Computed values

At the r2SCAN level, Si2CSn in Fmm2 (+1.2% (001) biaxial strain) shows a computed Eg of 0.00 eV. At the GLLB-SC level, SiTe2 in I-42d shows a computed Eg of 2.01 eV. According to HSE06, BaHgIn3 in I-4m2 has a computed Eg of 0.00 eV. In the lab, unstrained AuIn2 (Fm-3m) shows a band gap of 0 eV (a metal, no gap). According to LDA, fluorite-type AuIn2 (+1% (110) biaxial strain) has a computed Eg of 0.00 eV. At the HSE06 level, Mg2V2O7 in C2/m (-0.5% (100) biaxial strain) shows a computed Eg of 4.04 eV. At the PBEsol level, rock-salt ZrC in Fm-3m (+3% (110) biaxial strain) shows a computed Eg of 0.00 eV. At the r2SCAN level, CdAlSiN3 in P21 (+3% (100) biaxial strain) shows a computed Eg of 2.30 eV. At the PBEsol+DMFT level, LaIrRh in Imma shows a computed Eg of 0.00 eV. According to HISS+SOC, La3SbBiAs in C2/c (pressurized to 1.5 GPa) has a computed Eg of 0.00 eV. According to HSE06, Ba3Hf2TiP6 in C2/m has a computed Eg of 0.00 eV. At the PBEsol+D3(BJ) level, NaAg4I5 in I4/mmm shows a computed Eg of 0.64 eV. According to PBEsol, Al4NPAs2 in P-42m (-1% biaxial strain in the (001) plane) has a computed Eg of 0.00 eV.